DFT results

| Compound | Space group | experimental value | Method | Remark | Result |
|---|---|---|---|---|---|
| Mo<sub>16</sub>Y<sub>15</sub>LaO<sub>48</sub> | Cm | - | r²SCAN+U | - | largest atomic magnetic moment 1.67 μB; magnetization 0.00 T; lowest energy among non-FM spin configurations, referenced to FM -60 meV per magnetic atom |
| beta-V<sub>2</sub>Mn<sub>2</sub>O<sub>7</sub> | - | V2Mn2O7 (alpha, triclinic, P-1): ordered moment 5.19 μB (single crystal, for Mn, 4 K, single-crystal neutron diffraction refinement) | r²SCAN+U+rVV10 | - | largest atomic magnetic moment 4.11 μB; magnetization 0.84 T; lowest energy among non-FM spin configurations, referenced to FM 1 meV per magnetic atom |
| Nb<sub>18</sub>Ti<sub>5</sub>MnO<sub>36</sub> | P3 | - | r²SCAN+U | the magnetic order is undecided | largest atomic magnetic moment 3.97 μB; magnetization 0.04 T; lowest energy among non-FM spin configurations, referenced to FM 0.0 meV per magnetic atom |
| Ba3CoO5 | Pnma | - | r2SCAN | - | largest atomic magnetic moment 2.87 μB; magnetization 0.00 T; lowest energy among non-FM spin configurations, referenced to FM -8 meV per magnetic atom |
| MnGeO<sub>3</sub> ilmenite | - | ordered moment 4.6 μB (for Mn, at 4.2 K, by neutron diffraction, on a powder) | r²SCAN+U | - | largest atomic magnetic moment 4.16 μB; magnetization 0.00 T; lowest energy among non-FM spin configurations, referenced to FM -41 meV per magnetic atom |
| perovskite YTiO3 | Pnma | ordered moment 0.753 μB (for Ti, the component along the 7.6 Å axis, at 2 K, by neutron diffraction, on a powder), saturation moment per atom 0.16 μB (orthorhombic GdFeO3-type perovskite, single crystal, magnetometry) | r2SCAN | - | largest atomic magnetic moment 0.65 μB; magnetization 0.20 T; lowest energy among non-FM spin configurations, referenced to FM 10 meV per magnetic atom |
| InCu<sub>4</sub>Gd | F-43m | ordered moment 6.9 μB (for Gd, 2 K, hot-neutron powder diffraction) | r2SCAN | - | largest atomic magnetic moment 7.07 μB; magnetization 0.00 T; spin polarization ratio at the Fermi energy (absolute value) 0.00 %; lowest energy among non-FM spin configurations, referenced to FM -8 meV per magnetic atom |
| FeLi<sub>3</sub>O<sub>3</sub> | Pnma | - | r²SCAN+U | - | largest atomic magnetic moment 3.66 μB; magnetization 0.00 T; lowest energy among non-FM spin configurations, referenced to FM -151 meV per magnetic atom |
| Co<sub>5</sub>Fe<sub>3</sub> | P4/mmm | - | r2SCAN | - | largest atomic magnetic moment 3.06 μB; magnetization 2.32 T; spin polarization ratio at the Fermi energy (absolute value) 54 %; lowest energy among non-FM spin configurations, referenced to FM 203 meV per magnetic atom |
| Nb<sub>2</sub>Sn<sub>3</sub>Ni<sub>3</sub>Li<sub>4</sub>O<sub>16</sub> | Cm | - | r²SCAN+U | - | largest atomic magnetic moment 1.67 μB; magnetization 0.00 T; lowest energy among non-FM spin configurations, referenced to FM -3 meV per magnetic atom |
| Pd<sub>3</sub>Co | Pnma | Pd3Co (alloy, Fm-3m): ordered moment 2 μB (for Co, neutron diffuse scattering); Pd3Co (phase not stated): saturation moment per atom 0.84 μB | r2SCAN | - | largest atomic magnetic moment 2.34 μB; magnetization 0.62 T; spin polarization ratio at the Fermi energy (absolute value) 55 %; lowest energy among non-FM spin configurations, referenced to FM 24 meV per magnetic atom |
| Al24VB7N32 | P1 | - | r2SCAN | the magnetic order is undecided | largest atomic magnetic moment 1.42 μB; magnetization 0.04 T; lowest energy among non-FM spin configurations, referenced to FM 0.0 meV per magnetic atom |